Calculated properties

Q: What does vdW-DF give for Ni1 V7 [Im-3m, no. 229]?
A: The density of states within about 0.4 eV of the Fermi energy is 1.373 states/eV per atom.

Q: What does DFT-LDA give for Ag1 Al6 Cu2 Ni1 [P3m1, no. 156]?
A: The density of states within about 0.4 eV of the Fermi energy is 0.270 states/eV per atom.

Q: What does HSE give for Pt substituting for Au in Sr2Au2Bi [P4/mbm] (1 in 12)?
A: The density of states within about 0.4 eV of the Fermi energy is 0.434 states/eV per atom.

Q: What does rev-vdW-DF2 give for a substitutional molybdenum impurity at the niobium site (Mo_Nb) (next to 1 C and 4 N) in Al1 C1 N1 Nb1 [P3m1, no. 156] (1 in 12)?
A: The density of states within about 0.4 eV of the Fermi energy is 0.175 states/eV per atom.

Task: estimate the r²SCAN result for a substitutional zinc impurity at the aluminum site (Zn_Al) (site 1 of 2) in Al3 O2 Sc9 [P-3m1, no. 164] (1 in 6).
Answer: density of states within about 0.4 eV of the Fermi energy 0.830 states/eV per atom

Q: What does rev-vdW-DF2 give for C17 Ga6 Hf24 Si1 [P31m, no. 157]?
A: The density of states within about 0.4 eV of the Fermi energy is 0.221 states/eV per atom.

Q: What does GGA-PBEsol give for Ni1 Pt1 [P2/m, no. 10]?
A: The density of states within about 0.4 eV of the Fermi energy is 1.483 states/eV per atom, the spin polarisation in the vicinity of the Fermi level is -39.81 % and the maximum local spin moment is 0.745 μB.
Experiment gives Ni0.5Pt0.5 (alloy, Fm-3m) an ordered moment of 0.28 μB (for Ni, magnetic diffuse neutron scattering).

Q: What does HSE12 give for Al1 As1 B3 N3 [Pm, no. 6]?
A: The density of states within about 0.4 eV of the Fermi energy is 0.112 states/eV per atom.